DFT results

MgHg2Te3 (Cc) was studied in DFT-PBEsol, where its bulk modulus equals 40 GPa.
Within DFT-r2SCAN, Sr2LaWO6 (C2/m) (-1% biaxial strain in the (001) plane) is found to have a longest distance from W to its first shell of neighbours of 1.973 Å and a strain normal to the (001) plane of 1.128 %.
Within DFT-PBEsol, RhNi3Cu3Al (R3m) is found to have an energy of formation of -0.09 eV per atom.
NaGaTe2 (R-3m) was studied in DFT (LDA), where its energy of formation equals -0.43 eV per atom.
Ti3PtS8 (P-3m1) was studied in MACE-MPA-0 (machine-learned potential) (remark: doubtful: it includes the strain energy of another functional's geometry), where its energy of formation equals -1.03 eV per atom.
AgAlSe2O8 (C2/m) (at 4 GPa) was studied in DFT-HSE06, where its mean electron mass equals 0.45 electron masses.
ZrSnTe10 (Amm2) (at 8 gigapascals) was studied in DFT (LDA), where its density of states within about 0.4 eV of the Fermi level equals 0.446 states/eV per atom.
ZrNbMn2Ge2 (P4mm) was studied in PET-OMat-S (machine-learned potential), where its energy of formation equals -0.50 eV per atom.
Mg2Hg2ZnSe5 (Imm2) was studied in DFT-r2SCAN, where its energy of formation equals -0.83 eV per atom.
Sr8RuIrO12 (R-3) was studied in DFT-r2SCAN, where its lattice constant a equals 9.753 Å, its lattice constant c equals 11.94 Å, its density equals 6.007 g/cm³ and its mean distance to the nearest neighbour equals 2.232 Å.
Within HSE12s, ZrTiSSe3 (Pm) (+1% uniaxial strain along [001]) is found to have a calculated smallest direct gap of 0.824 eV.
Measurements on unstrained Cu2ZnSnSe4 (I-42m) find a volume of 22.93 Å³/atom (diffraction). kesterite Cu2ZnSnSe4 (-1% uniaxial strain parallel to [100]) was studied in vdW-DF2, where its volume equals 26.3 Å³ per atom.
CaMnAs (P4/nmm) (at 4.5 gigapascals) was studied in DFT (LDA), where its calculated band gap equals 0.00 eV.
Measurements on InSe (P63/mmc) find a band gap of 1.34 eV (12 K, photoluminescence). β-InSe was studied in PBEsol0, where its calculated band gap equals 1.66 eV.
Within DFT-r2SCAN, TiNi3 (Pmmn) is found to have a longest distance from Ti to its first shell of neighbours of 2.586 Å.
InYAl2N4 (P3m1) (+3% (0001) biaxial strain, out-of-plane dimension fixed) was studied in DFT-PBEsol, where its energy relative to the unstrained cell equals 22.73 meV/atom and its mean in-plane stress, positive in tension equals 8.656 GPa.
Mg3Hg3Se2Te4 (P3m1) was studied in MACE-MPA-0 (machine-learned potential), where its shear modulus (Hill average) equals 12.92 GPa, its Young's modulus (Hill average) equals 34.48 GPa, its elastic constant C11 equals 54.28 GPa, its elastic constant C12 equals 28.89 GPa, its elastic constant C13 equals 22.80 GPa and its elastic constant C33 equals 54.33 GPa.
Within DFT-HSE06, InCuFe2Te4 (I-42m) is found to have a largest spin moment on one atom of 3.369 μB.
Within HSE06+D3(BJ), Hf3SSeTe4 (P3m1) (-1.6% isotropic strain within the (0001) plane) is found to have a density of states within about 0.2 eV of the Fermi level of 0.119 states/eV per atom.
Mg4S2SeTe (P3m1) was studied in MACE-MPA-0 (machine-learned potential), where its shear modulus (Hill average) equals 15.56 GPa, its Young's modulus (Hill average) equals 41.81 GPa, its elastic constant C11 equals 65.47 GPa, its elastic constant C12 equals 35.84 GPa, its elastic constant C13 equals 32.10 GPa and its elastic constant C33 equals 70.11 GPa.
Mo4SiC2P (P-6m2) was studied in DFT-r2SCAN, where its density of states within about 0.2 eV of the Fermi level equals 0.610 states/eV per atom.
Fe6GaSi (R-3m) was studied in PET-OMat-S (machine-learned potential), where its shear modulus (Hill average) equals 64.49 GPa, its Young's modulus (Hill average) equals 171.1 GPa, its elastic constant C11 equals 300.1 GPa, its elastic constant C12 equals 112.0 GPa, its elastic constant C13 equals 76.66 GPa and its elastic constant C33 equals 346.7 GPa.
Within rev-vdW-DF2+U, Sr2RuFeO6 (C2/m) is found to have a density of states within about 0.2 eV of the Fermi level of 0.718 states/eV per atom, a spin polarisation near the Fermi level of 18.46 % and a largest spin moment on one atom of 4.202 μB.
Within r2SCAN-L, Ag3SbTe4 (C2/m) (remark: doubtful: it includes the strain energy of another functional's geometry) is found to have an energy of formation of -0.06 eV per atom.